First-principles data

| compound | symmetry | case | functional | remark | result | measured |
|---|---|---|---|---|---|---|
| IrRu3 | Pm-3m | - | PW91 | - | average DOS within approximately ±0.2 eV of the Fermi level 0.917 states/eV per atom; average vF 6.705 10⁵ m/s | - |
| BAlNSb | Pmm2 | at 9 GPa | DFT-LDA | - | atomic volume 13.1 Å^3/atom | - |
| Nb2Mo2CN3 | P2/m | +1% uniaxial deformation along [010] | DFT (PBEsol) | - | average DOS within approximately ±0.2 eV of the Fermi level 0.269 states/eV per atom; energy relative to the unstrained structure 1.705 meV/atom; uniaxial stress σ (positive in tension) 5.404 GPa | - |
| L12 PdCu3 | - | +2% biaxial strain in (111), no Poisson relaxation | r2SCAN meta-GGA | - | average DOS within approximately ±0.2 eV of the Fermi level 0.343 states/eV per atom; average vF 6.900 10⁵ m/s; energy relative to the unstrained structure 11.42 meV/atom; mean biaxial stress (tension positive) 6.872 GPa | - |
| ordered W0.5Mo0.5Te2 | P21/m | +4.5% [100]/[010] shear strain | DFT-LDA | - | average DOS within approximately ±0.4 eV of the Fermi level 0.340 states/eV per atom | - |
| TaMo4 | Fmmm | - | WC | - | average DOS within approximately ±0.2 eV of the Fermi level 0.519 states/eV per atom | - |
| h-TiAl2 | - | -1.2% biaxial strain parallel to (001) | DFT (PBEsol) | - | average DOS within approximately ±0.2 eV of the Fermi level 0.424 states/eV per atom; energy relative to the unstrained structure 3.337 meV/atom; mean biaxial stress (tension positive) -2.818 GPa | - |
| NiW | Pmm2 | - | DFT-LDA | - | atomic volume 12.8 Å^3/atom | - |
| Ru | - | - | DFT (PBE) | - | atomic volume 13.7 Å^3/atom | volume 13.55 Å³/atom (diffraction) |
| Li2MgSn | P4/mmm | - | DFT (PBE) | - | K0 32 GPa | - |
| ZrWTe8 | P422 | - | WC | - | formation energy from the elements -0.25 eV per atom | - |
| MnS | P63/mmc | at 7.5 GPa | PET-OMat-S (machine-learned potential) | - | atomic volume 13.5 Å^3/atom | MnS (F-43m) at ambient pressure: volume 21.95 Å³/atom (diffraction) |
| h-BN | P63/mmc | +1.5% biaxial strain in (0001), no Poisson relaxation | rev-vdW-DF2 | - | energy relative to the unstrained structure 12.81 meV/atom; mean biaxial stress (tension positive) 15.10 GPa | - |
| TlScTi2S6 | Pmm2 | - | DFT (PBE) | doubtful | conduction-band effective mass 1.32 m_0 | - |
| LaYO3 | Cm | - | DFT-LDA | - | atomic volume 14.7 Å^3/atom | - |
| In8PAs7 | I-42m | at 2 GPa | PBE+D2 | - | calculated bandgap energy 0.00 eV | - |